| crystal | space group | functional | incompressibility [GPa] | experiment |
|---|---|---|---|---|
| ZnBe3Te4 | No. 215 | r2SCAN+rVV10 | 59 | - |
| Hf6Co8Be15 | Fm-3m | r²SCAN | 147 | - |
| Ba3FeSbO7 | No. 63 | r²SCAN | 117 | - |
| Ba4B2ON4 | Cmce | r²SCAN | 59 | - |
| Sb2TeBr | R-3m | r2SCAN+rVV10 | 24 | - |
| cubic tantalum monocarbide | - | r²SCAN | 341 | bulk modulus = 330 GPa (298 K, isothermal) |
| Ag2BeSnSe4 | No. 121 | r2SCAN+rVV10 | 59 | - |
| Fe5Ga2Si | No. 139 | r²SCAN | 155 | - |
| Li3FeAl2O6 | C2/m | r2SCAN+U | 147 | - |
| YZr4N4 | No. 12 | r²SCAN | 199 | - |
| Al2TeSe2 | No. 9 | r²SCAN | 31 | - |
| 2H-copper(I) aluminate | No. 194 | r²SCAN | 188 | CuAlO2 (R-3m): bulk modulus = 200 GPa (high-pressure X-ray diffraction) |
| tantalum diantimonide | No. 12 | r²SCAN | 109 | bulk modulus = 131.2 GPa (monoclinic, third-order Birch-Murnaghan fit, high-pressure synchrotron XRD) |
| TiFePd6 | P4/mmm | r²SCAN | 191 | - |
| Hf2(CN2)N2 | P-3m1 | r2SCAN+rVV10 | 183 | - |
| Te2SeO7 | No. 31 | r²SCAN | 28 | - |